Simulation summary

Within PBE+D3(BJ), Ti<sub>2</sub>Pt<sub>3</sub>Se<sub>10</sub> (P-3m1, no. 164) is found to have a V/N of 20.6 Å³ per atom. Within DFT (PBEsol), layered perovskite Li<sub>2</sub>La<sub>2</sub>Ti<sub>3</sub>O<sub>10</sub> (under 12 GPa) is found to have a V/N of 10.3 Å³ per atom. NbTaC2 (P4/mmm) was studied in PET-OMAD-S (machine-learned potential), where its V/N equals 11.0 Å³ per atom. Within r2SCAN meta-GGA, ordered PbS<sub>0.5</sub>Se<sub>0.5</sub> (C2/m, no. 12) (+2% isotropic strain within the (001) plane) is found to have a V/N of 28.8 Å³ per atom. Within DFT (PBEsol), GeScBiTe<sub>4</sub> (F222, no. 22) is found to have a V/N of 30.7 Å³ per atom. As measured, unstrained HfO2 (P21/c) has a volume of 11.53 Å³/atom (diffraction). HfO<sub>2</sub> (P4<sub>2</sub>/nmc, no. 137) (+3% axial strain in the [100] direction) was studied in DFT-LDA, where its V/N equals 10.6 Å³ per atom. Sr<sub>3</sub>RuMn<sub>2</sub>O<sub>9</sub> (P6<sub>3</sub>/mmc, no. 194) was studied in PBE+U, where its V/N equals 12.5 Å³ per atom. Within DFT (PBEsol), Rb<sub>2</sub>SiF<sub>6</sub> (Fm-3m, no. 225) is found to have a V/N of 16.5 Å³ per atom. Within DFT (PBE), ScGaO3 (C2/m) is found to have a V/N of 12.2 Å³ per atom. SrPbHf2O6 (P4/mmm) was studied in MACE-MPA-0 (machine-learned potential), where its V/N equals 14.3 Å³ per atom. Within DFT (PBEsol), NiAl<sub>2</sub> (P-3m1, no. 164) is found to have a V/N of 13.5 Å³ per atom. Within DFT (PBEsol), AgNiCu<sub>2</sub> (P4mm, no. 99) is found to have a V/N of 12.4 Å³ per atom. In the lab, unstrained Ba2YNbO6 (Fm-3m) shows a volume of 14.99 Å³/atom (diffraction). cubic double perovskite Ba<sub>2</sub>YNbO<sub>6</sub> (-0.75% isotropic strain within the (110) plane) was studied in SevenNet-0 (machine-learned potential), where its V/N equals 15.6 Å³ per atom. Within DFT (PBEsol), Hf<sub>2</sub>NO (R-3m, no. 166) is found to have a V/N of 11.4 Å³ per atom. ScTlS2 (P63/mmc) was studied in LAK, where its V/N equals 24.4 Å³ per atom. Ni<sub>3</sub>As<sub>4</sub>O<sub>6</sub>F<sub>6</sub> (I-43m, no. 217) was studied in PBE+U, where its V/N equals 13.7 Å³ per atom.